Computed values

cubic MgZrCuAg (F-43m) | PET-OMAD-S (machine-learned potential) (remark: without LO-TO splitting) | highest zone-center phonon frequency 251 cm⁻¹
HfTi2PtS8 (C2/m) | DFT-PBEsol (remark: without LO-TO splitting) | highest zone-center phonon frequency 346 cm⁻¹
AlSb, 2 GPa | DFT-r2SCAN (remark: without LO-TO splitting) | highest zone-center phonon frequency 328 cm⁻¹ [experiment: AlSb (F-43m) at ambient pressure: highest zone-centre phonon = 319 cm⁻¹ (infrared reststrahlen reflectivity)]
tetragonal Cs2HgSiSe4 (I-4), in the Cs2HgGeSe4 lattice | DFT-HSE06 (remark: without LO-TO splitting) | highest zone-center phonon frequency 397 cm⁻¹
monoclinic Mn2Fe2PdNi (P2/m) | MACE-MPA-0 (machine-learned potential) (remark: without LO-TO splitting) | highest zone-center phonon frequency 250 cm⁻¹
tetragonal ordered K0.5Rb0.5HF2 (I422), 4 GPa | r2SCAN+D3(BJ)-ATM (remark: without LO-TO splitting) | highest zone-center phonon frequency 1467 cm⁻¹
tetragonal LaAgOS (P4/nmm) | DFT-r2SCAN (remark: without LO-TO splitting) | highest zone-center phonon frequency 461 cm⁻¹
monoclinic BeCdZn2Se4 (Cm) | PET-MAD-S 1.6 (machine-learned potential) (remark: without LO-TO splitting) | highest zone-center phonon frequency 491 cm⁻¹
tetragonal WRuAl (I4mm) | DFT-PBEsol (remark: without LO-TO splitting) | highest zone-center phonon frequency 349 cm⁻¹
Ir2PdGa3 (P4/mmm) | DFT-PBEsol (remark: without LO-TO splitting) | highest zone-center phonon frequency 245 cm⁻¹
GaBiTe2 (R-3m) | PET-OMat-S (machine-learned potential) (remark: without LO-TO splitting) | highest zone-center phonon frequency 112 cm⁻¹
rhombohedral Cd2Fe3Si (R-3m) | DFT-PBEsol (remark: without LO-TO splitting) | highest zone-center phonon frequency 416 cm⁻¹
tetragonal Si5C3Ge2 (I-4m2), +1.6% biaxial strain parallel to (001) | DFT-r2SCAN (remark: without LO-TO splitting) | highest zone-center phonon frequency 702 cm⁻¹
MnFe2Co3 (P4/mmm), +2.4% biaxial strain in the (110) plane | MACE-MPA-0 (machine-learned potential) (remark: without LO-TO splitting) | highest zone-center phonon frequency 249 cm⁻¹
Ga3AlSb4 (Pmm2) | DFT-r2SCAN (remark: without LO-TO splitting) | highest zone-center phonon frequency 322 cm⁻¹
CuF3 (R-3c), +1.2% biaxial strain in the (10-10) plane | DFT-PBEsol (remark: without LO-TO splitting) | highest zone-center phonon frequency 554 cm⁻¹
tetragonal ordered Cd0.2Zn0.8Se (I-4m2), in the MgZn4Se5 lattice | PET-MAD-S 1.6 (machine-learned potential) (remark: without LO-TO splitting) | highest zone-center phonon frequency 238 cm⁻¹
orthorhombic La2Ir2Ni (Immm), +1.5% biaxial strain parallel to (001) | PET-OMat-S (machine-learned potential) (remark: without LO-TO splitting) | highest zone-center phonon frequency 206 cm⁻¹
BeHgGe2As4 (I-42m) | PET-MAD-S 1.6 (machine-learned potential) (remark: without LO-TO splitting) | highest zone-center phonon frequency 511 cm⁻¹
tetragonal LiAg2SbS4 (I-4), uniaxial strain ∥ [110]: +1% | DFT-PBEsol (remark: without LO-TO splitting) | highest zone-center phonon frequency 368 cm⁻¹
orthorhombic Ta2Mo3 (Fmmm) | DFT-r2SCAN (remark: without LO-TO splitting) | highest zone-center phonon frequency 252 cm⁻¹
BaSrAuAg (F-43m) | PET-OMat-S (machine-learned potential) (remark: without LO-TO splitting) | highest zone-center phonon frequency 103 cm⁻¹
orthorhombic ordered Hg0.2Zn0.8S0.6Te0.4 (Imm2) | DFT-r2SCAN (remark: without LO-TO splitting) | highest zone-center phonon frequency 293 cm⁻¹
orthorhombic BaSrCaFeO5 (Imm2), 2 GPa | DFT-PBEsol (remark: without LO-TO splitting) | highest zone-center phonon frequency 588 cm⁻¹
tetragonal VRh2Ir (P4/mmm) | PET-OMAD-S (machine-learned potential) (remark: without LO-TO splitting) | highest zone-center phonon frequency 233 cm⁻¹
CuAl2-type Ta2Ni, -1.5% biaxial strain parallel to (001) | DFT-HSE06 (remark: without LO-TO splitting) | highest zone-center phonon frequency 346 cm⁻¹
NaScPb2O6 (R3), +1% biaxial strain in the (10-10) plane | DFT-PBEsol (remark: without LO-TO splitting) | highest zone-center phonon frequency 557 cm⁻¹
trigonal Hg3SSe2 (P3m1) | DFT-PBEsol (remark: without LO-TO splitting) | highest zone-center phonon frequency 265 cm⁻¹
AlB2-type CrB2 (P6/mmm) | DFT-r2SCAN (remark: without LO-TO splitting) | highest zone-center phonon frequency 884 cm⁻¹
orthorhombic Be2Cd3STe4 (Imm2) | DFT-PBEsol (remark: without LO-TO splitting) | highest zone-center phonon frequency 526 cm⁻¹
tetragonal LaOsSi3 (I4mm) | DFT-PBEsol (remark: without LO-TO splitting) | highest zone-center phonon frequency 402 cm⁻¹
fluorite-type CoSi2 (Fm-3m) | DFT (LDA) (remark: without LO-TO splitting) | highest zone-center phonon frequency 348 cm⁻¹